DFT results

Compound, Space group, Functional, Remark, Largest atomic moment [μB], Magnetisation [T], Size of the spin polarisation at Fermi level [%], Lead of parallel spins over the best other order [meV per magnetic atom], experiment
Sc₃O, P6₃22, r²SCAN, -, 0.21, 0.00, 0.00, -5, -
alpha-sodium iridate, -, r²SCAN, the magnetic order is undecided, 0.45, 0.00, 0.00, -1, "ordered moment 0.22 μB (single crystal, for Ir, single-crystal neutron diffraction)"
Sc₈Si₅, I4/mcm, r²SCAN, the magnetic order is undecided, 0.27, 0.14, 46, 0.0, -
Ta₇TeS₁₃, R3, r2SCAN+rVV10, the magnetic order is undecided, 0.30, 0.13, 49, 0.0, -